Simulation summary

* C$_{11}$H$_{13}$ClN$_2$O (P$\bar{1}$), +0.5% uniaxial strain along [100]: rVV10 volume 9 Å³/atom; vs experiment: unstrained C11H13ClN2O (P-1): volume = 9.93 Å³/atom (296 K, diffraction)
* B2 NiMn (Pm-3m), -1% uniaxial strain along [001]: HSE06 net moment 2.5 μB/atom
* Fe$_4$NiGa$_2$ (R$\bar{3}$m), +0.75% biaxial strain in the (0001) plane: PBEsol net moment 1.2 μB/atom
* Hf$_2$ZrN (Cmmm): LDA energy of formation -1.2 eV/atom
* SrPb2As2 (P-3m1): PBEsol shear modulus (Hill average) 8.17 GPa, Young's modulus (Hill average) 22.99 GPa, elastic constant C11 59.89 GPa, elastic constant C12 53.12 GPa, elastic constant C13 27.69 GPa, elastic constant C33 47.16 GPa
* Ba$_2$HfTaO$_6$ (P4/mmm), +2% biaxial strain in the (110) plane: r²SCAN lattice constant a 5.866 Å, lattice constant c 4.213 Å, density 8.368 g/cm³, mean distance to the nearest neighbour 2.233 Å, shortest distance from O to its first shell of neighbours 2.007 Å, longest distance from O to its first shell of neighbours 2.132 Å
* In4BaAs2 (R-3m), on the lattice of Li4BaAs2: r2SCAN+rVV10 calculated band gap 0.0 eV
* Pb$_3$O$_4$ (Pbam), -1% biaxial strain in the (001) plane: PBEsol mean electron mass 0.58 m_e
* Ba$_2$MnP$_2$O$_8$ (C2/m), +1.6% biaxial strain in the (001) plane: PBEsol net moment 0.4 μB/atom
* C6H4ClN3 (P-1): HISS calculated band gap 4.0 eV
* LiS (P6$_3$/mmc), +4.5% biaxial strain in the (0001) plane, other dimensions held: MN15 calculated band gap 4.6 eV
* ScHfBi (P4/nmm): PBEsol lowest optical phonon at the zone centre (negative if imaginary) 62.28 cm⁻¹
* AgLiAl$_2$Te$_4$ (I$\bar{4}$): PET-OMat-S (machine-learned potential) (remark: without LO-TO splitting) top optical phonon 319 cm-1
* CaYPt$_2$Ga (Imm2): WC density of states within about 0.2 eV of the Fermi level 0.649 states/eV per atom
* TiCr$_2$S$_6$ (C2/m), -1.5% uniaxial strain along [010]: r2SCAN+rVV10 volume 18 Å³/atom
* Cs$_2$KVBr$_6$ (Fm$\bar{3}$m): MACE-MPA-0 (machine-learned potential) energy of formation -1.6 eV/atom
* Pd$_2$AuAl (P4/mmm): SOGGA volume 15 Å³/atom
* W3Mo3Pt2 (P-4m2), -1.2% biaxial strain in the (001) plane: r²SCAN strain normal to the (001) plane 1.734 %
* Sr2LuFeO6 (Fm-3m): TM (remark: not the ground state) hole mass (harmonic mean over directions) 1.516 m_e, largest spin moment on one atom 2.345 μB
* Zr$_3$ZnN$_2$ (P6$_3$/mmc): r²SCAN energy of formation -1.4 eV/atom
* Ni2AgAl4 (R-3m): r²SCAN density 4.952 g/cm³, mean distance to the nearest neighbour 2.434 Å, lattice constant a 3.870 Å, lattice constant c 25.84 Å, mean distance from the Ag site to its 8 nearest neighbours 2.776 Å
* C$_5$H$_8$F$_4$N$_2$O (C2/c), +1.5% biaxial strain in the (001) plane: TASK calculated smallest direct gap 5.626 eV
* Rh2I5Br (Cm): rVV10 volume 32 Å³/atom
* rutile GeO2 (P42/mnm), +1% uniaxial strain along [100]: r²SCAN energy relative to the unstrained cell 0.499 meV/atom, uniaxial stress, positive in tension 2.221 GPa